Computed values

* Bi1 S2 (C2/m): r2SCAN0 computed VBM–CBM gap 2.55 eV; vs observed: optical gap 1.1 eV (at an unstated temperature, by UV-Vis-NIR spectroscopy)
* Se3 Sn1 Te5 Ti3 (P3m1), on the lattice of Ti3VSe3Te5: HSE06 computed VBM–CBM gap 0.00 eV
* C1 Mg1 Sc2 Sn1 (P4/mmm): HSE12s computed VBM–CBM gap 0.00 eV
* Sc3 Te4 (C2/m): r2SCAN computed VBM–CBM gap 0.00 eV
* Mn3Co5 (Pmm2), +4.5% biaxial strain in the (001) plane: PBEsol+DMFT computed VBM–CBM gap 0.00 eV
* Hf1 Po1 (P63/mmc): LDA (VWN)+SOC computed VBM–CBM gap 0.00 eV
* In4NSb3 (I222), at 8 GPa: MS-PBEl computed VBM–CBM gap 0.00 eV
* O6 Sc1 Y3 (R3), +0.8% uniaxial strain along [0001]: r2SCAN computed VBM–CBM gap 5.21 eV
* Sc2FeAlC (P4/mmm): r2SCAN computed VBM–CBM gap 0.00 eV
* Ni5Cu (P-6m2), -1.5% biaxial strain in the (0001) plane: LDA computed VBM–CBM gap 0.00 eV
* Hg7 Se5 Te2 (R3m), +1.5% biaxial strain in the (0001) plane: PBEsol computed VBM–CBM gap 0.00 eV
* Hf1 O10 Sn1 W2 (Cm): HSE06 computed VBM–CBM gap 1.68 eV
* Bi1 F5 Ni1 (C2/c), spins 90° spiral: HSE06 computed VBM–CBM gap 5.29 eV
* CaTl2Bi2 (P63/mmc): HSE12 computed VBM–CBM gap 0.00 eV
* Al1 As3 In3 N1 (P3m1), -1.2% biaxial strain in the (0001) plane: AM05 computed VBM–CBM gap 0.00 eV
* C3H20N4O10 (Fmm2): DD-RSH-CAM computed VBM–CBM gap 9.83 eV
* Nb1 O8 Sc2 Ta1 (Pnc2), at 4 GPa: r2SCAN computed VBM–CBM gap 3.46 eV
* Ag1 Ba2 Hg4 Sb3 (P-4m2), on the lattice of Ba2AgAu4Sb3: BEEF-vdW computed VBM–CBM gap 0.00 eV
* C1 S2 (P42/mnm), at 2 GPa: r2SCAN+D3(BJ) computed VBM–CBM gap 2.53 eV
* Al2 Ca1 Sb1 (P4/mmm), on the lattice of CaIn2Sb: HSE06 computed VBM–CBM gap 0.00 eV
* Mg2SnSe4 (I-42m): SG4 computed VBM–CBM gap 1.60 eV
* C5FeO5 (C2/c), at 3 GPa: LDA computed VBM–CBM gap 3.41 eV
* Au4 Nb1 (I4/m): HSE06 computed VBM–CBM gap 0.00 eV
* Bi2 O1 Sr4 (I4mm): PBEsol computed VBM–CBM gap 0.83 eV
* Ca1 N6 (Fddd), -3.6% biaxial strain in the (100) plane: SCAN computed VBM–CBM gap 3.69 eV
* monoclinic benzene (C6H6) (P21/c), +3% biaxial strain in the (001) plane, other dimensions held: DD-PBE0 computed VBM–CBM gap 7.25 eV
* S6 Sn2 Ta1 (R-3): HSE12s computed VBM–CBM gap 0.00 eV
* Cu2 In3 Sn1 (Cmmm): SCAN+rVV10 computed VBM–CBM gap 0.00 eV
* Mo4IrRhCu2 (P4/mmm), -4.5% biaxial strain in the (001) plane, other dimensions held: GAM computed VBM–CBM gap 0.00 eV
* Rh5Zn4Al (P4/mmm): HSE12+SOC computed VBM–CBM gap 0.00 eV
* Al1 Cl6 La1 (C2), on the lattice of YAlCl6: PBEsol0 computed VBM–CBM gap 6.55 eV
* Au1 In1 Pd4 (C2/m), -1.6% biaxial strain in the (001) plane: r2SCAN computed VBM–CBM gap 0.00 eV